When tetragonal CaGeN4SiZn (I-4, #82) is calculated with PBE0, the calculated energy band gap is 4.4 eV.
When a (10-10) slab of rhombohedral BiGaTe2 (R-3m, #166) (6.3 Å film) is calculated with r2SCAN, the calculated energy band gap is 0.0 eV.
We ran LDA on a (100) surface slab of AuSi2Y2 (about 10 Å thick (on the ordered crystal's own axes)) and found that its calculated energy band gap is 0.0 eV.
We ran HSE06 on a (111) slab of cubic Cs2I6Po (Fm-3m, #225) (13.5 Å film) and found that its calculated energy band gap is 2.6 eV.
We ran HSE06 on a (110) slab of monoclinic Co4FeGe (C2/m, #12) (12.6 Å film) and found that its calculated energy band gap is 0.0 eV.
When monoclinic AlGa2O6Sc (C2/c, #15) is calculated with r2SCAN+rVV10, the calculated energy band gap is 3.9 eV.
We ran HSE12s on a (100) slab of monoclinic scandium orthoniobate (C2/m, #12) (12.3 Å film) and found that its calculated energy band gap is 4.8 eV. When bulk ScNbO4 (monoclinic wolframite-type, P2/c) is measured, the band gap is 4.8 eV (powder, UV-vis diffuse reflectance).
When tetragonal CrN2Nb2Ru (P4mm, #99) is calculated with PBEsol+DMFT, the calculated energy band gap is 0.0 eV.
We ran HSE06 on a (001) surface slab of Au2Ca4Sr (about 8 Å thick (on the ordered crystal's own axes)) and found that its calculated energy band gap is 0.0 eV.
We ran HSE06 on the (001) surface of KScTi2O6 (C2/c) (5.9 Å film) and found that its calculated energy band gap is 5.3 eV.
We ran r2SCAN on a (101) slab of tetragonal NiPTa4 (P4/mcc, #124) (5.7 Å film) and found that its calculated energy band gap is 0.0 eV.
We ran HSE12s on the (001) surface of MgHf4N5 (I4/m) (8.9 Å film) and found that its calculated energy band gap is 0.0 eV.
When a (100) slab of orthorhombic BaO3Sn2 (Imma, #74) (9.2 Å film) is calculated with HSE06, the calculated energy band gap is 1.6 eV.
We ran M11 on tetragonal AgBr3ClCs2Li (P4mm, #99) and found that its calculated energy band gap is 8.0 eV.
We ran HSEsol on the (11-20) surface of Au3Ag2In4 (P3m1) (9.0 Å film) and found that its calculated energy band gap is 0.0 eV.
We ran PBEsol on Nb5MoSn2 (P-4m2) and found that its calculated energy band gap is 0.0 eV.